{"compound": "Yb-doped layered hexagonal AlN (33.3% of cation sites, layers held flat)", "system": "zero external stress, random alloy modelled by one Al32Yb16N48 SQS", "method": "r²SCAN+rVV10", "remark": "not checked against measurements", "lattice constant a [Å]": 3.490, "lattice constant c [Å]": 4.478}
{"compound": "zinc blende Al0.83Sc0.17N with O on 6.25% of the anion sites and compensating vacancies on 2.08% of the cation sites", "system": "stress-free, one quasi-random Al39Sc8N45O3 cell", "method": "r2SCAN", "remark": "not checked against measurements", "lattice constant a [Å]": 4.452}
{"compound": "polar orthorhombic (Pca21) Hf0.5Zr0.5O2 with Se on 3.12% of the anion sites", "system": "stress-free, one quasi-random Hf16Zr16O62Se2 cell", "method": "r²SCAN+rVV10", "remark": "not checked against measurements", "lattice constant a [Å]": 5.289, "lattice constant b [Å]": 5.087, "lattice constant c [Å]": 5.087}
{"compound": "wurtzite AlN with Be on 12.5% of the cation sites and Sn on 12.5% of the cation sites", "system": "stress-free, one quasi-random Al36Be6Sn6N48 cell", "method": "LDA", "remark": "not checked against measurements", "lattice constant a [Å]": 3.107, "lattice constant c [Å]": 4.973}
{"compound": "CsCl-type RhBe", "expt.": "a = 2.74 Å (B2)", "method": "RPBE", "lattice constant a [Å]": 2.798}
{"compound": "CaPdCd2", "space_group": "Pnma, orthorhombic", "system": "lattice parameters ordered b > a > c", "expt.": "a = 7.946, b = 8.095, c = 5.547 Å (single crystal, single-crystal X-ray diffraction, on the paper's own axes)", "method": "r2SCAN", "lattice constant a [Å]": 7.974, "lattice constant b [Å]": 8.093, "lattice constant c [Å]": 5.538}
{"compound": "wurtzite ZnO with Mg on 50% of the cation sites", "system": "(0001) film at -3% biaxial strain, one quasi-random Zn24Mg24O48 cell", "method": "LDA", "remark": "not checked against measurements", "lattice constant a [Å]": 3.119, "lattice constant c [Å]": 5.254}
{"compound": "w-GaN with Zn at 12.5% of the metal sites and charge-balancing vacancies at 4.17% of the N sites", "system": "zero external stress, random alloy modelled by one Ga42Zn6N46 SQS", "method": "LDA", "remark": "not checked against measurements", "lattice constant a [Å]": 3.171, "lattice constant c [Å]": 5.168}